{"compound": "zirconium selenide (Zr2Se3)", "space_group": "P-31c, no. 163", "method": "DFT-r2SCAN", "bulk modulus K [GPa]": 68}
{"compound": "HfTaC2", "space_group": "P4/mmm", "method": "DFT-r2SCAN", "bulk modulus K [GPa]": 293}
{"compound": "intermetallic Ca2PtCu3Ga4", "space_group": "P-4m2, no. 115", "method": "DFT-r2SCAN", "bulk modulus K [GPa]": 86}
{"compound": "intermetallic Ir5Ga6", "space_group": "Immm, no. 71", "method": "DFT-r2SCAN", "bulk modulus K [GPa]": 207}
{"compound": "barium calcium copper silicide (BaCaCu2Si2)", "space_group": "P-3m1, no. 164", "method": "DFT-r2SCAN", "bulk modulus K [GPa]": 62}
{"compound": "wadsleyite-type zinc silicate", "method": "DFT-r2SCAN", "bulk modulus K [GPa]": 189}
{"compound": "CaCu5-type ThIr5", "method": "DFT-r2SCAN", "bulk modulus K [GPa]": 265}
{"compound": "iron trialuminide", "space_group": "P42/mnm, no. 136", "method": "DFT-r2SCAN", "bulk modulus K [GPa]": 121}
{"compound": "AuCu3-type UTl3", "method": "DFT-r2SCAN", "bulk modulus K [GPa]": 57}
{"compound": "K2Na2Eu4Ta2O13", "space_group": "C2/c, no. 15", "method": "DFT-r2SCAN", "bulk modulus K [GPa]": 90}
{"compound": "vanadium phosphide (V12P7)", "space_group": "P-6, no. 174", "method": "DFT-r2SCAN", "bulk modulus K [GPa]": 211}
{"compound": "intermetallic La6Ag2Zn", "space_group": "P-3m1, no. 164", "method": "DFT-r2SCAN", "bulk modulus K [GPa]": 40}
{"compound": "La7Ru3", "space_group": "Pnma", "method": "DFT-r2SCAN", "bulk modulus K [GPa]": 40}
{"compound": "intermetallic HfPt5Au2", "space_group": "I4/mmm, no. 139", "method": "DFT-r2SCAN", "bulk modulus K [GPa]": 214}
{"compound": "intermetallic La2Rh4ZnGa3", "space_group": "P-4m2, no. 115", "method": "DFT-r2SCAN", "bulk modulus K [GPa]": 124}
{"compound": "magnesium tungstate", "space_group": "Pbcn, no. 60", "method": "DFT-r2SCAN", "bulk modulus K [GPa]": 124, "lab value": "MgWO4 (P2/c): bulk modulus 144 GPa (single crystal, high-pressure single-crystal diffraction of Macavei and Schulz)"}
{"compound": "intermetallic Mg4AgSn", "space_group": "C2/c, no. 15", "method": "DFT-r2SCAN", "bulk modulus K [GPa]": 45}
{"compound": "potassium bismuth oxide (KBiO2)", "space_group": "C2/c, no. 15", "method": "DFT-r2SCAN", "bulk modulus K [GPa]": 33}
{"compound": "stannite-type copper zinc germanium sulfide", "method": "DFT-r2SCAN", "bulk modulus K [GPa]": 83}
{"compound": "calcium nickel rhodium oxide (Ca2NiRhO6)", "space_group": "C2/m, no. 12", "method": "r²SCAN+U", "bulk modulus K [GPa]": 150}
{"compound": "silver zinc fluoride (AgZnF6)", "space_group": "R-3, no. 148", "method": "DFT-r2SCAN", "bulk modulus K [GPa]": 30}
{"compound": "Cu3(AsF6)F6", "space_group": "Im-3m, no. 229", "method": "DFT-r2SCAN", "bulk modulus K [GPa]": 91}
{"compound": "intermetallic Mg5Ag3", "space_group": "I4/mmm, no. 139", "method": "DFT-r2SCAN", "bulk modulus K [GPa]": 60}
{"compound": "NaMnO2", "space_group": "Pmmn", "method": "r²SCAN+U", "bulk modulus K [GPa]": 104}
{"compound": "Na3ErCl6", "space_group": "P21/c", "method": "r²SCAN+rVV10", "bulk modulus K [GPa]": 26}
{"compound": "delafossite CoPdO2", "space_group": "R-3m", "method": "r²SCAN+U", "bulk modulus K [GPa]": 227, "lab value": "bulk modulus 224 GPa (delafossite, 3rd-order Birch-Murnaghan fit, high-pressure XRD)"}
{"compound": "rubidium silver gold sulfide (RbAgAu2S2)", "space_group": "C2/m, no. 12", "method": "r²SCAN+rVV10", "bulk modulus K [GPa]": 20}
{"compound": "titanium vanadium gallium nitride (Ti2V4Ga3N3)", "space_group": "C2/c, no. 15", "method": "DFT-r2SCAN", "bulk modulus K [GPa]": 152}
{"compound": "niobium ruthenium phosphide (NbRuP)", "space_group": "Pnma, no. 62", "method": "DFT-r2SCAN", "bulk modulus K [GPa]": 267}
{"compound": "aluminum titanate", "space_group": "Cmc21, no. 36", "method": "DFT-r2SCAN", "bulk modulus K [GPa]": 211}
{"compound": "barium copper bismuth antimonide (Ba2Cu4BiSb3)", "space_group": "P-4m2, no. 115", "method": "DFT-r2SCAN", "bulk modulus K [GPa]": 62}
{"compound": "intermetallic Y2MgZn2", "space_group": "Cmmm, no. 65", "method": "DFT-r2SCAN", "bulk modulus K [GPa]": 56}